Calculated properties

Ni3AlH (Pm-3m) | DFT (r2SCAN) | net spin moment: 0.00 μB/atom
cesium aluminum molybdate (CsAlMo2O8) (P-3) | DFT (r2SCAN) | theoretical band gap: 4.59 eV
Fe(CN)2 (P-31m) | r²SCAN+rVV10 | ρ_calc: 2.84 g/cm3 | formation energy with respect to competing phases: 295 meV/atom | atomisation energy per atom: 5.77 eV/atom; vs lab value: Fe(CN)2 (amorphous): density = 1.601 g/cm³ (298 K)
GdNb2B6 (P63/mmc) | DFT (r2SCAN) | maximum magnetic moment on an individual atom: 6.90 Bohr magnetons | μ0M: 0.90 T | magnitude of the spin polarization at the Fermi level: 4 % | lowest energy among non-FM spin configurations, referenced to FM: 0.0 meV per magnetic atom
sodium cyanate (NaOCN) (P21/c) | DFT-PBE | incompressibility: 25 GPa
BaFe2Te2Se (Amm2) | DFT (r2SCAN) | maximum magnetic moment on an individual atom: 3.20 Bohr magnetons | μ0M: 0.00 T | lowest energy among non-FM spin configurations, referenced to FM: -163.4 meV per magnetic atom
NaBiO2 (Fdd2) | r²SCAN+rVV10 | net spin moment: 0.00 μB/atom
B2 YZn | DFT (r2SCAN) | ΔEf: -0.39 eV/atom; vs lab value: formation enthalpy = -89.79 kJ/mol, or -0.4653 eV/atom (powder, 298 K, zinc vapour pressure by dew point)
AgZnF3 (Pm-3m) | DD-r²SCANH with spin-orbit coupling | bandgap difference (lowest direct − fundamental, DD-r2SCANH): 0.54 eV
Bi2O2(SeO3) (Cmc21) | DFT (r2SCAN) | theoretical band gap: 2.62 eV
Ba2Mn3ZnP4 (C222) | DFT (r2SCAN) | maximum magnetic moment on an individual atom: 3.86 Bohr magnetons | μ0M: 0.27 T
CsY2F7 (Cmmm) | hybrid DFT (HSE06) | ΔEf: -4.07 eV/atom